[LDA] zinc-blende CdS in F-43m, (110) surface, 10.3 Å film: E_vac − E_VBM = 6.0 eV; vs observed: CdS (phase not stated): ionisation energy 6.7 eV (single crystal, (110) face, 1x1 surface)
[PBE+D3(BJ)] trigonal MoSSe in P3m1, 2D slab, 1L (remark: doubtful): E_vac − E_VBM = 5.2 eV
[PBE] orthorhombic TiSiO4 in Cmmm, (100) facet, t_film = 6.3 Å: E_vac − E_VBM = 7.8 eV
[HSEsol] β-cristobalite SiO2 in I-42d, (110) surface, 8.8 Å film: E_vac − E_VBM = 9.4 eV; vs observed: SiO2 (amorphous): ionisation energy 9.4 eV
[HSE06@PBE] alpha-PbO2-type SnO2, (001) facet, t_film = 5.2 Å: E_vac − E_VBM = 8.6 eV; vs observed: SnO2 (rutile, P42/mnm): ionisation energy 8.5 eV
[PBEsol+D3] monoclinic Sn3S2Se4 in Cm, 2D slab, 1L (remark: doubtful): E_vac − E_VBM = 6.0 eV
[PW91] orthorhombic Si3Ge2Sn in Imm2, (010) facet, slab thickness 8.1 Å, H-passivated: E_vac − E_VBM = 4.5 eV
[HSEsol] InSb, (110) facet, t_film = 18.8 Å: E_vac − E_VBM = 4.9 eV; vs observed: ionisation energy 4.77 eV (single crystal, (110) face, photoelectric threshold)
[r2SCAN] tetragonal ordered AgIn0.5Ga0.5Se2 in I-4, (100) facet, t_film = 9.0 Å: E_vac − E_VBM = 5.8 eV
[HSE06] wurtzite InAs in P63mc, (11-20) facet, t_film = 12.9 Å: E_vac − E_VBM = 5.3 eV; vs observed: InAs (F-43m): ionisation energy 5.3 eV (photoemission threshold)
[HSE06@PBE] wurtzite Si0.5Ge0.5 in P63mc, (10-10) facet, slab thickness 10.1 Å, H-passivated: E_vac − E_VBM = 4.7 eV
[r2SCAN] PtPdSe2Te2, sheet (remark: doubtful): E_vac − E_VBM = 5.2 eV
[PBE] 2H-WTe2 in P63/mmc, sheet, 1 layer: E_vac − E_VBM = 4.7 eV
[PBEsol] AlN, (10-10) film, about 8 Å thick, with B for the outermost Al: E_vac − E_VBM = 6.5 eV
[r2SCAN] tetragonal HfO2 in P42/nmc, (100) facet, t_film = 3.6 Å: E_vac − E_VBM = 6.5 eV
[HSE06@PBE] tetragonal Ge2Si5C in I-4, (100) facet, t_film = 13.2 Å: E_vac − E_VBM = 5.1 eV